First-principles data

Formula; Symmetry; Case; observed; Theory; Remark; Volume [A^3/atom]
Eu1 Ge1 In2 Si1; I4mm; -; -; GGA-PBEsol; -; 23.3
n = 2 Ruddlesden–Popper Sr₃Ti₂O₇; -; -; volume = 12.92 Å³/atom (diffraction); GGA-PBE; -; 13.2
Cd3 Se1 Te2; P6̄m2; -; -; GGA-PBEsol; -; 25.9
CsCl-type caesium auride; -; under an applied pressure of 1 GPa; CsAu (Pm-3m) at ambient pressure: volume = 38.71 Å³/atom (diffraction); PET-OMAD-S (machine-learned potential); -; 34.0
Mg6 S3 Se2 Te1; P4/mmm; -; -; SevenNet-l3i5 (machine-learned potential); -; 20.4
ordered Hf₀.₅Zr₀.₂₅Ti₀.₂₅S₂; P2/m; (001) biaxial strain, ε = -3%; -; SevenNet-0+D3(BJ) (machine-learned potential); -; 20.0
palladium; Im3̄m; -; Pd (Fm-3m): volume = 14.71 Å³/atom (diffraction); GFN1-xTB (tight binding); -; 15.8
ordered Ga₀.₅Al₀.₅N; P3m1; (0001) biaxial strain, ε = +1%; -; r²SCAN; -; 11.2
ordered Cd₁.₅Zn₁.₅CTe; Cmm2; (001) biaxial strain, ε = +2.4%; -; GGA-PBE; -; 21.3
Hg1 O3 Pb1; R32; (0001) biaxial strain, ε = +2%; -; PET-OMAD-S (machine-learned potential); -; 14.7
F6 Fe2 Ni1; P4₂/mnm; -; -; PBE+U; -; 12.3
HfZr2CN2; I4mm; +0.8% biaxial strain in the (001) plane; -; GGA-PBE; -; 12.5
N2 V1 Zr1; P4/mmm; uniaxial strain ε = +0.75% along [110]; -; CHGNet 0.3.0 (machine-learned potential); -; 10.8
ordered ZnSe₀.₅Te₀.₅; P3m1; -; -; r²SCAN; -; 25.6
RuCoPdSi6; Imm2; -; -; SevenNet-l3i5 (machine-learned potential); doubtful: it relaxed to a cell whose proportions differ from the given one's by over 8%; 14.4
Cu3 Sn1; P6₃/mmc; (0001) biaxial strain, ε = -2%; unstrained Cu3 Sn1 (Cmcm): volume = 14.28 Å³/atom (293 K, diffraction); PET-OMat-S (machine-learned potential); -; 14.2
diantimony tritelluride; R3̄m; under an applied pressure of 1.5 GPa; Sb2Te3 (R-3m) at ambient pressure: volume = 31.24 Å³/atom (diffraction); PBE+D3(BJ); -; 30.5
As3 Nb5 P3 Ta1; Cm; -; -; r²SCAN; -; 16.7
Na3 Nb1 O9 Ta2; P3̄m1; -; -; SevenNet-l3i5 (machine-learned potential); -; 12.7
Ti3TaAl8; Imm2; +1% biaxial strain in the (010) plane; -; PET-OMat-S (machine-learned potential); -; 16.2
Mg1 O2 Sn1; P4mm; -; -; rev-vdW-DF2; -; 15.8
ordered Si₀.₅Ge₀.₂₅Sn₀.₂₅; P4̄m2; -; -; DFT-LDA; -; 23.5
L11 PtCu; R-3m; +1% uniaxial strain along [0001]; -; GGA-PBE; -; 14.1
Na2TaNbO6; P4/mmm; -; -; PET-OMat-S (machine-learned potential); -; 12.7